Task: estimate the rev-vdW-DF2 result for alpha-MgCl₂ (space group R3̄m).
Answer: calculated Eg (direct) 5.399 eV
Experimentally, it has a band gap of 9.2 eV.

Task: estimate the DD-r2SCANH result for Al₂Se₅ (space group C2/m) ([010] axis strained by -3%, remaining dimensions unchanged) (remark: doubtful: the step to a band edge, which was taken from another method's bands, may not hold here).
Answer: calculated Eg (direct) 2.561 eV

Q: What does evGW@r2SCAN give for RbLiZrF6 (space group P312) (on the lattice of RbLiTiF6)?
A: The calculated Eg (direct) is 12.59 eV.

Task: estimate the LDA result for AgSrAsO₄ (space group Cmcm).
Answer: calculated Eg (direct) 2.133 eV

Q: What does GW (G₀W₀@r2SCAN) give for Au2GeSSe2 (space group Cmc21)?
A: The calculated Eg (direct) is 1.980 eV.

Task: estimate the PBEsol result for TiCaLa₂O₆ (space group R3̄).
Answer: calculated Eg (direct) 3.312 eV

Q: What does HSE06 give for zinc-blende CdS (space group F4̄3m) (uniaxial [001] strain of -2%)?
A: The calculated Eg (direct) is 1.857 eV.
Experiment gives unstrained CdS (sphalerite, F-43m) a band gap of 2.4 eV.

Q: What does HSE06 give for Rb2PdSe2 (space group Immm)?
A: The calculated Eg (direct) is 2.454 eV.

Q: What does vdW-DF2 give for IrKCs₂H₆ (space group Fm3̄m)?
A: The calculated Eg (direct) is 2.367 eV.

Q: What does MGGAC give for CsGaSe2 (space group C2/c)?
A: The calculated Eg (direct) is 3.712 eV.

Q: What does r²SCAN give for SiO₂ (space group C222₁) (under +1.2% shear between [100] and [010])?
A: The calculated Eg (direct) is 6.334 eV.
As measured, unstrained SiO2 (P42/mnm) has an optical gap of 8.75 eV (single crystal, 290 K, optical absorption threshold).

Task: estimate the HSE06 result for SnGe2N4 (space group Imma).
Answer: calculated Eg (direct) 2.030 eV